With r2SCAN, we obtain for HfZr4N4 in I4/m, No. 87 a cell volume per atom of 13 Å3/atom. With r2SCAN, we obtain for CuGeAsSe in R3m, No. 160 a MFP below which phonons contribute 50% of κ_lat at 300 K (r²SCAN, BTE) of 126.4 nm and a proportion of heat-carrying phonon scattering due to four-phonon interactions in an r2SCAN BTE calculation at 300 K of 12.9 %. Calculations on wurtzite-stannite Cu2ZnGeS4 with r2SCAN yield an enthalpy of formation of -0.6 eV atom⁻¹. Calculations on ordered Mg0.5Hg0.5Te in R3m, No. 160 with HSE06 yield a theoretical smallest direct band-gap energy Eg,dir of 0.99 eV. With r²SCAN+rVV10, we obtain for ScSbS3 in P21/m, No. 11 a largest principal value of the r2SCAN BTE lattice thermal conductivity tensor at 300 K of 8.75 W/m-K. With r²SCAN+U, we obtain for NiCrO4·H2O in C2/c, No. 15 a theoretical energy gap of 2.3 eV. Calculations on the (201) surface of In3AsSe3 in Cm with r²SCAN+rVV10 yield an E_surf of 0.6 J m-2. Calculations on β-Si3N4 in P63/m with HSE06 yield an enthalpy of formation of -1.2 eV atom⁻¹. When Si3N4 (P63/m) is measured, the formation enthalpy is -828 kJ/mol (powder, 298.15 K, fluorine combustion calorimetry). With r²SCAN for the defects, against the other code's G0W0 band edges, we obtain for Ca6SnO8 in Fm-3m a p-type doping limit above the G0W0 VBM of 2.60 eV and an n-type dopability limit EC − EF (EC from one-shot GW) of 0.64 eV. Calculations on FeV2O4 in Fd-3m with r²SCAN+U yield an enthalpy of formation of -2.2 eV atom⁻¹. Calculations on orthorhombic MgGeN2 with AMSET without the carriers' screening of phonons (r²SCAN's bands fitted to HSE06's, with spin-orbit coupling) yield an AMSET-calculated hole mobility μh at 900 K of 2 cm²/(V s), a maximum p-type power factor at 900 K from AMSET of 4.1 μW/(cm K²), a p-type Seebeck coefficient S (10¹⁹ cm⁻³, 900 K, AMSET) of 517 μV/K, a peak p-type ZT at 900 K with an assumed lattice thermal conductivity of 0.32, an AMSET hole mobility along the second-best axis at 900 K of 1 cm²/(V s) and a polar optical phonon scattering rate of holes in the pure crystal at 900 K of 336.7 per ps. With strained cells' levels (r²SCAN, without spin-orbit coupling), we obtain for Zn2Ge3O8 in P4332 an electron deformation potential of 7.6 eV.